Computed values

At the DFT-PBE level, Na2O (disodium oxide) in Pn-3m shows an average volume per atom of 21.5 Å3/atom. As measured, Na2O (Fm-3m) has a volume of 14.25 Å³/atom (diffraction).
According to DFT-PBEsol, Mg2SSe in P-4m2 has a CBM effective mass of 0.23 mₑ.